DFT results

Task: estimate the GGA-PBE result for the rhombohedral ordered Zr$_{0.5}$Ti$_{0.5}$N(10$\bar{1}$0) surface (space group R$\bar{3}$m) (4.5 Å thin film).
Answer: DOS near E$_F$ (about ±0.2 eV) 0.494 states/eV per atom

Q: What does GGA-PBE give for a neutral Si vacancy in trigonal ZnSiN$_2$ (zinc silicon nitride) (space group P3m1) (periodic cell with 36 atoms) (remark: doubtful: the moment doesn't fit the electron count, so bands are partly filled on this k-mesh)?
A: The total spin magnetic moment of the cell is 1.351 Bohr magnetons and the largest on-site spin moment is 0.143 Bohr magnetons.

Q: What does DFT-LDA give for neutral antisite Sn on the Si sublattice (next to 4 Si) in tetragonal ordered Sn$_{0.25}$Si$_{0.75}$ (space group P$\bar{4}$m2) (32-site supercell, μ_Si at the Si-rich limit)?
A: The defect formation enthalpy ΔH$_f$ is -0.26 eV.

Task: estimate the r2SCAN+rVV10 result for a 2D sheet of rhombohedral InTe (indium monotelluride) (space group R3m) (thickness 1 layer) (remark: doubtful: it includes the strain energy of another functional's geometry).
Answer: formation energy -0.38 eV per atom

Q: What does HSE06@PBE give for the (11-20) surface of NaYS2 (space group R-3m) (8.0 Å film)?
A: The electron affinity χ is 2.10 eV.

Experimentally, WMoSe4 (alloy, P63/mmc) has a smallest direct gap of 1.56 eV (optical absorption at room temperature).
Q: What does HSE06@PBE give for WMoSe4 (space group Pmma)?
A: The theoretical smallest direct gap is 1.504 eV.

Measurements on HfN (Fm-3m) find a work function of 3.7 eV.
Q: What does r²SCAN give for the (10$\bar{1}$0) facet of hexagonal HfN (hafnium nitride) (space group P6$_3$/mmc) (10.8 Å thin film)?
A: The electron work function is 3.97 eV.

Task: estimate the GGA-PBEsol result for the rhombohedral RuIr(11$\bar{2}$0) surface (space group R$\bar{3}$m) (8.1 Å thin film).
Answer: DOS near E$_F$ (about ±0.2 eV) 1.279 states/eV per atom

Q: What does TPSS give for orthorhombic CoNi$_3$Si$_8$ (space group Pmmm)?
A: The DOS near E$_F$ (about ±0.4 eV) is 0.187 states/eV per atom.

Q: What does PET-MAD-S 1.6 (machine-learned potential) give for rhombohedral PtCuAl$_4$ (space group R$\bar{3}$m)?
A: The atomic volume is 16.7 Å³/atom.

Task: estimate the GGA-PBEsol result for the hexagonal MoAl$_5$(10$\bar{1}$0) surface (space group P6$_3$22) (12.7 Å thin film).
Answer: electron work function 4.13 eV

Task: estimate the GGA-PBE result for orthorhombic Sc$_2$AlN$_3$ (space group Immm).
Answer: atomic volume 10.5 Å³/atom

Q: What does GGA-PBEsol give for the (11-20) surface of InGaAs2 (space group P3m1) (6.2 Å film)?
A: The electron affinity χ is 4.45 eV.

Q: What does PET-OMAD-S (machine-learned potential) give for Cs2Au2Br3Cl3 (space group Fmm2)?
A: The lowest zone-center optical phonon frequency (negative if imaginary) is 17.84 cm-1.

Q: What does r²SCAN give for a neutral Nb vacancy (next to 4 C and 2 O) in orthorhombic Nb$_2$OC (space group Imm2) (periodic cell with 36 atoms) (remark: doubtful: the moment doesn't fit the electron count, so bands are partly filled on this k-mesh)?
A: The theoretical occupied-unoccupied gap is 0.000 eV.

Q: What does optB88-vdW give for SnPb3Ge4 (space group I-42m)?
A: The DOS near E$_F$ (about ±0.4 eV) is 0.139 states/eV per atom.